Computed values

Zr2Ta2C3 [C2/m] was studied in GGA-PBEsol, where its volume per atom equals 13.4 Å³ per atom. Within r2SCAN+rVV10, NbWSe5 [P21/m] is found to have a volume per atom of 22.0 Å³ per atom. Within r2SCAN+D3(BJ), 2H-TaSe2 [P63/mmc] (-1.2% uniaxial strain along [1-100]) is found to have a volume per atom of 22.1 Å³ per atom. Experiment gives unstrained TaSe2 (P63/mmc) a volume of 21.58 Å³/atom (diffraction). Within vdW-DF-cx, Ti2CSn MAX phase [P63/mmc] is found to have a volume per atom of 14.7 Å³ per atom. Within HSE03, Ni5GaP [P4/mmm] ((100) biaxial strain, ε = +1%) is found to have a volume per atom of 11.4 Å³ per atom. TlSe-type InGaSe2 [I4/mcm] (initial symmetry I4cm) was studied in r²SCAN, where its volume per atom equals 25.8 Å³ per atom. SrRhO3 [Imma] was studied in MACE-MPA-0 (machine-learned potential), where its volume per atom equals 12.7 Å³ per atom. B2 CoFe ((110) biaxial strain, ε = +4.5%) was studied in DFT-LDA, where its volume per atom equals 11.1 Å³ per atom. In the lab, unstrained CoFe (Pm-3m) shows a volume of 11.66 Å³/atom (diffraction). Cu6SbSn [P-6m2] was studied in r²SCAN, where its volume per atom equals 14.3 Å³ per atom. Y2Ni2Ga3 [C2/m] was studied in SevenNet-l3i5 (machine-learned potential), where its volume per atom equals 17.8 Å³ per atom. Hf2Nb2WC5 [R3m] (R3m-ordered, unlike-pair fraction 30%) was studied in r²SCAN, where its volume per atom equals 11.5 Å³ per atom. YBiC3N6 [Cm] was studied in PET-OMAD-S (machine-learned potential), where its volume per atom equals 13.1 Å³ per atom. Nb5Te4 [I4/m] ((001) biaxial strain, ε = -1%) was studied in GGA-PBEsol, where its volume per atom equals 21.0 Å³ per atom. In the lab, unstrained Nb5Te4 (I4/m) shows a volume of 21.63 Å³/atom (diffraction). GeSn6C [R3m] was studied in GFN1-xTB (tight binding), where its volume per atom equals 28.1 Å³ per atom. Within GGA-PBEsol, Ca4Ni4Al [C2/m] is found to have a volume per atom of 19.8 Å³ per atom. CuAu-ordered InAlAs2 (at a pressure of 2 GPa) was studied in r²SCAN, where its volume per atom equals 24.8 Å³ per atom.